* CH<sub>3</sub>Cl<sub>3</sub>Sn in No. 62, pressurized to 3 GPa: rVV10 atomic volume 16.1 Å³ per atom; vs experiment: CH3Cl3Sn (Pnma) at ambient pressure: volume 20.38 Å³/atom (293 K, diffraction)
* Zr<sub>4</sub>PtIn<sub>2</sub>Ga in No. 107: DFT-PBEsol atomic volume 19.6 Å³ per atom
* Pd<sub>3</sub>Cu<sub>2</sub> in No. 166: DFT-HSE06 atomic volume 13.9 Å³ per atom
* Ru<sub>7</sub>Sn<sub>3</sub> in No. 12: PET-OMAD-S (machine-learned potential) atomic volume 15.2 Å³ per atom
* CuO<sub>2</sub> in No. 166: r²SCAN+D3(BJ) atomic volume 9.7 Å³ per atom; vs experiment: CuO2 (Fmmm): volume 18.93 Å³/atom (diffraction)
* Sr<sub>2</sub>Pt<sub>4</sub>AgSb<sub>3</sub> in No. 115, -4.5% [001] uniaxial strain: DFT-r2SCAN atomic volume 22.7 Å³ per atom
* Pu<sub>2</sub>Ni in No. 189: PET-OMat-S (machine-learned potential) (remark: not the ground state) atomic volume 21.3 Å³ per atom
* Cr<sub>3</sub>NiP<sub>4</sub> in No. 8: PET-OMat-S (machine-learned potential) atomic volume 12.4 Å³ per atom
* Li<sub>2</sub>AlBSe<sub>4</sub> in No. 82: DFT-HSE06 atomic volume 20.4 Å³ per atom
* TaNbRu<sub>4</sub>Co<sub>2</sub> in No. 25: DFT-r2SCAN atomic volume 13.7 Å³ per atom
* LaGa<sub>2</sub>Si<sub>2</sub> in No. 164: MS2 atomic volume 21.2 Å³ per atom
* trigonal ordered NbS0.5Se0.5Te in P3m1, P3m1-ordered, unlike-pair fraction 27%: rev-vdW-DF2 atomic volume 23.6 Å³ per atom
* hemusite (Cu<sub>6</sub>SnMoS<sub>8</sub>): MACE-MPA-0 (machine-learned potential) atomic volume 20.1 Å³ per atom
* ordered LuSe<sub>0.8</sub>S<sub>0.2</sub> in No. 139: DFT-r2SCAN atomic volume 21.6 Å³ per atom
* C<sub>38</sub>H<sub>52</sub>N<sub>2</sub>O<sub>2</sub> in No. 2: rVV10 atomic volume 8.4 Å³ per atom
* MgTi<sub>2</sub>O<sub>4</sub> in No. 63: DFT-PBEsol atomic volume 9.6 Å³ per atom
* TaTiCo<sub>3</sub>Cu in No. 160, +1.6% [0001] uniaxial strain: DFT-PBEsol atomic volume 12.3 Å³ per atom
* NiTa<sub>2</sub>O<sub>6</sub> in No. 65: DFT-PBEsol (remark: not the ground state) atomic volume 11.2 Å³ per atom; vs experiment: NiTa2O6 (P42/mnm): volume 11.33 Å³/atom (diffraction)
* ZrTi<sub>2</sub>Pt<sub>3</sub>Si<sub>3</sub> in No. 156, biaxially strained by +1% in the (0001) plane: PET-OMat-S+D3(BJ) (machine-learned potential) atomic volume 17.4 Å³ per atom
* Sc5Sb4Se in I4/m: AM05 atomic volume 23.5 Å³ per atom
* Pb<sub>2</sub>HgSSe<sub>2</sub> in No. 107: DFT-PBEsol atomic volume 25.7 Å³ per atom
* ordered Si<sub>0.5</sub>Ge<sub>0.4</sub>Sn<sub>0.1</sub> in No. 44, -1.2% [001] uniaxial strain: GFN1-xTB (tight binding) atomic volume 23.6 Å³ per atom
* SnAu<sub>2</sub>SbBi<sub>2</sub> in No. 8: PET-OMAD-S (machine-learned potential) (remark: doubtful) atomic volume 27.0 Å³ per atom
* Zr<sub>2</sub>CoNiBi<sub>2</sub> in No. 115: DFT-HSE06 atomic volume 19.6 Å³ per atom
* Ba<sub>2</sub>FeTaO<sub>6</sub> in No. 123, biaxially strained by -0.8% in the (001) plane: BLYP (remark: not the ground state) atomic volume 14.3 Å³ per atom
* CaAt2 in P-3m1, +2% biaxial strain in the (0001) plane: HSE06+D3 atomic volume 45.8 Å³ per atom
* Co<sub>5</sub>Pd<sub>2</sub>Ni<sub>5</sub> in No. 12: EAM (force field) atomic volume 11.8 Å³ per atom
* MgTa<sub>2</sub>S<sub>4</sub> in No. 44, pressurized to 8 GPa: SevenNet-0 (machine-learned potential) atomic volume 17.3 Å³ per atom
* AgAlSTe in I212121: PET-OMat-S (machine-learned potential) atomic volume 26.3 Å³ per atom
* AgCu<sub>8</sub> in No. 148: DFT-PBEsol atomic volume 12.0 Å³ per atom
* Ta4Ag in I4/m: DFT-r2SCAN atomic volume 18.0 Å³ per atom
* Ga<sub>4</sub>Al<sub>3</sub>As<sub>7</sub> in No. 146, pressurized to 2 GPa: DFT-r2SCAN atomic volume 22.2 Å³ per atom